Ca2ZrSnO6 (I4/m) by rigid-ion Morse (force field) => volume 12.9 Å³/atom
L10 FeNi (P4/mmm), uniaxial [110] strain of -3%, laterally clamped by r²SCAN => average DOS within approximately ±0.2 eV of the Fermi level 0.558 states/eV per atom, mean Fermi speed 5.489 10⁵ m/s, spin polarization near the Fermi level -52.44 %, maximum site-projected spin moment 2.894 μB, ΔE vs. the undeformed cell 7.301 meV/atom, axial stress under uniaxial loading (tensile positive) -7.877 GPa [experiment: unstrained FeNi (alloy, Fm-3m): ordered moment 2.6 μB (for Fe, neutron diffuse scattering)]
HfO2 (P42/nmc) by PBE => calculated minimum vertical band gap 4.806 eV [experiment: HfO2 (phase not stated): smallest direct gap 5.9 eV]
trigonal MgZn2Se3 (P3m1) by LDA => volume 22.9 Å³/atom
Cd5Sn (R32) by LDA => calculated energy gap 0.00 eV
cubic Rb4Ni3ZnF12 (Im-3m) by PBE+U => volume 14.2 Å³/atom
tetragonal Mn6SiSnC2 (P4/mmm), with the lattice vectors of Mn6GaSnC2 by rSCAN => calculated energy gap 0.00 eV
hexagonal Fe3Sn (P63/mmc), with the lattice vectors of Fe3Ge by optB86b-vdW => calculated energy gap 0.00 eV
Ti2MoAlC2 (P63mc), -3% biaxial strain in the (11-20) plane by r²SCAN => average DOS within approximately ±0.4 eV of the Fermi level 0.323 states/eV per atom, ΔE vs. the undeformed cell 31.48 meV/atom, mean in-plane stress σ∥ (positive = tensile) -13.99 GPa
trigonal In3PAs2 (P3m1), +2% uniaxial deformation along [0001] by LDA => lowest Γ-point phonon frequency excluding acoustic modes (imaginary reported as negative) 41.61 cm⁻¹
SnSrHf2O6 (P4/mmm), at 3 GPa by PET-OMat-S (machine-learned potential) (remark: without LO-TO splitting) => maximum zone-center phonon frequency (no LO-TO splitting) 787 cm⁻¹
wurtzite indium mononitride by optB88-vdW (remark: doubtful) => GH 51.42 GPa, polycrystalline Young's modulus (Hill) 135.6 GPa, elastic stiffness c11 199.4 GPa, elastic stiffness c12 97.42 GPa, elastic stiffness c13 78.10 GPa, elastic stiffness c33 211.7 GPa [experiment: C12 104 GPa (wurtzite, 300 K); InN (P63mc): C11 225 GPa (film, grazing-incidence inelastic x-ray scattering), C13 108 GPa (film, grazing-incidence inelastic x-ray scattering), C33 265 GPa (film, grazing-incidence inelastic x-ray scattering)]